DFT results

Within DFT-PBEsol, tetragonal Pb4Sb2O in I4/mmm is found to have a density of 9.365 g/cm^3, a mean nearest-neighbor separation of 2.716 Å, a cell length a of 4.870 Å, a unit-cell parameter c of 16.27 Å and an average distance from the Pb site to its first coordination shell of 2.527 Å. Within DFT-PBEsol, orthorhombic Sn in Cmcm is found to have a density of 5.233 g/cm^3, a mean nearest-neighbor separation of 2.818 Å, a cell length a of 4.621 Å, a lattice constant b of 12.84 Å, a unit-cell parameter c of 15.24 Å and a mean distance d_avg of the 4 nearest atoms from the Sn site of 2.837 Å. When Sn (white tin (tetragonal), I41/amd) is measured, the density is 7.31 g/cm³. trigonal Cu8S7Se in P3m1 was studied in DFT (LDA), where its density equals 5.039 g/cm^3, its mean nearest-neighbor separation equals 2.202 Å, its cell length a equals 3.587 Å, its unit-cell parameter c equals 24.00 Å and its mean distance d_avg of the 4 nearest atoms from the Cu site equals 2.216 Å. orthorhombic Mn-Ru-Pt-Ni compound MnRuPtNi5 in Immm was studied in DFT-PBEsol, where its density equals 11.39 g/cm^3, its mean nearest-neighbor separation equals 2.505 Å, its cell length a equals 7.165 Å, its lattice constant b equals 7.212 Å, its unit-cell parameter c equals 7.277 Å and its mean distance d_avg of the 12 nearest atoms from the Ru site equals 2.552 Å. cubic SrRuO3 in Pm-3m was studied in DFT-PBEsol, where its density equals 6.569 g/cm^3, its mean nearest-neighbor separation equals 2.118 Å, its cell length a equals 3.911 Å and its minimum pair distance r_min around Ru sites equals 1.956 Å. Experiment gives SrRuO3 (orthorhombic, Pnma) a density of 6.484 g/cm³. Within DFT-PBEsol, tetragonal Hf-Au compound Hf2Au in I4/mmm is found to have a density of 15.54 g/cm^3, a mean nearest-neighbor separation of 2.935 Å, a cell length a of 3.206 Å and a mean distance d_avg of the 12 nearest atoms from the Hf site of 3.061 Å. Experimentally, it has a = 3.231, c = 11.606 Å (X-ray powder diffraction). Re4SSe5Te2 in Pm was studied in PBE+D3(BJ), where its density equals 9.593 g/cm^3, its mean nearest-neighbor separation equals 2.507 Å, its cell length a equals 5.963 Å, its lattice constant b equals 3.157 Å, its unit-cell parameter c equals 13.12 Å and its conventional unit cell angle β equals 90.32 °. ZrNbSi4 in C2/m was studied in DFT (r2SCAN), where its density equals 5.192 g/cm^3, its mean nearest-neighbor separation equals 2.530 Å, its cell length a equals 14.50 Å, its lattice constant b equals 3.615 Å, its unit-cell parameter c equals 7.237 Å and its conventional unit cell angle β equals 90.08 °. Within DFT-PBE, monoclinic Ga3Sc4PN8 in Pm is found to have a density of 4.328 g/cm^3, a mean nearest-neighbor separation of 1.941 Å, a cell length a of 5.907 Å, a lattice constant b of 3.393 Å, a unit-cell parameter c of 10.19 Å and a conventional unit cell angle β of 90.59 °. Within DFT-PBEsol, trigonal HgMn3STe3 in P3m1 is found to have a density of 5.644 g/cm^3, a mean nearest-neighbor separation of 2.589 Å, a cell length a of 4.340 Å, a unit-cell parameter c of 14.07 Å and an average distance from the Mn site to its first coordination shell of 2.602 Å. tetragonal magnesium copper oxide MgCuO2 in P4mm was studied in rev-vdW-DF2, where its density equals 3.798 g/cm^3, its mean nearest-neighbor separation equals 1.965 Å, its cell length a equals 3.897 Å, its unit-cell parameter c equals 10.35 Å and its mean distance d_avg of the 4 nearest atoms from the Cu site equals 1.965 Å. orthorhombic indium gallium selenide InGaSe2 in I222 was studied in DFT-PBE, where its density equals 5.319 g/cm^3, its mean nearest-neighbor separation equals 2.699 Å, its cell length a equals 6.618 Å, its lattice constant b equals 7.994 Å, its unit-cell parameter c equals 8.083 Å and its mean distance d_avg of the 2 nearest atoms from the Se site equals 2.554 Å. Within DFT-PBE, monoclinic Pt4GeSi3 in Pm is found to have a density of 12.35 g/cm^3, a mean nearest-neighbor separation of 2.444 Å, a cell length a of 5.708 Å, a lattice constant b of 3.659 Å, a unit-cell parameter c of 6.035 Å and a conventional unit cell angle β of 90.19 °. Within DFT (r2SCAN), orthorhombic tungsten silicide WSi in Cmmm is found to have a density of 12.29 g/cm^3, a mean nearest-neighbor separation of 2.541 Å, a cell length a of 3.262 Å, a lattice constant b of 4.504 Å, a unit-cell parameter c of 3.897 Å and a mean distance d_avg of the 12 nearest atoms from the W site of 2.767 Å. hexagonal close-packed W was studied in DFT-PBEsol, where its density equals 19.01 g/cm^3, its mean nearest-neighbor separation equals 2.753 Å, its cell length a equals 2.753 Å, its unit-cell parameter c equals 4.893 Å and its mean distance d_avg of the 12 nearest atoms from the W site equals 2.836 Å. In the lab, W (Im-3m) shows a density of 19.3 g/cm³ (bulk). Ta in Im-3m was studied in DFT-PBEsol, where its density equals 16.95 g/cm^3, its mean nearest-neighbor separation equals 2.845 Å, its cell length a equals 3.285 Å and its mean distance d_avg of the 8 nearest atoms from the Ta site equals 2.845 Å. Experimentally, it has a density of 16.6 g/cm³ (cubic) and a = 3.31 Å (bcc).